La<sub>2</sub>Si<sub>3</sub>O<sub>9</sub> in P6<sub>3</sub>/m by an estimate of Ce³⁺'s light (PBEsol ΔSCF and a learned potential's force constants) => predicted Stokes shift ΔS of the Ce³⁺ activator 0.44 eV, estimated PL linewidth of each Ce(III) doublet component at room temperature 289 meV
NdBN in Cmcm by r²SCAN => shear modulus G 98 GPa, elastic modulus 243 GPa